According to HSE06, MgCdSSe (P3m1) has a calculated Eg (direct) of 2.314 eV.
At the HSEsol level, zirconium oxide (ZrO2) (P21/c) (at the lattice parameters of TiO2) shows a calculated Eg (direct) of 5.781 eV. Experiment gives unstrained ZrO2 (monoclinic, P21/c) a smallest direct gap of 5.3 eV (electron energy loss spectroscopy).